Computed values

## orthorhombic ZrCrGe2 (Pbam)
r2SCAN meta-GGA results
shear modulus: 87 GPa
Young's modulus: 207 GPa

## monoclinic Sr3W2O9 (C2/c), interstitial Li
r2SCAN meta-GGA results
volume that one added Li atom takes up: 9.3 Å³
change of the cell's net moment with one Li atom added: 0.82 μB

## orthorhombic BaAu2SiSe4 (I222)
r²SCANh results
calculated band gap: 1.7 eV

## orthorhombic TlTaS3 (Pnma)
r²SCAN+rVV10 results
volume: 23 Å³/atom
measured: volume 22.97 Å³/atom (diffraction)

## tetragonal TlBaAg2Te4 (I4mm)
r²SCAN+rVV10 results
density: 7.30 g/cm³
energy above competing phases: -2 meV/atom
cohesive energy: 3.28 eV/atom
states at Fermi level: 0.19 per eV per atom

## orthorhombic MnFeSiO4 (Pnma)
r²SCAN+U results
energy of formation: -2.4 eV/atom

## tetragonal Fe3Pt4Ag (P4/mmm)
r2SCAN meta-GGA results
volume: 14 Å³/atom

## tetragonal Sr5Tl3 (001) (I4/mcm)
DFT (PBEsol) results
surface energy: 0.5 J/m2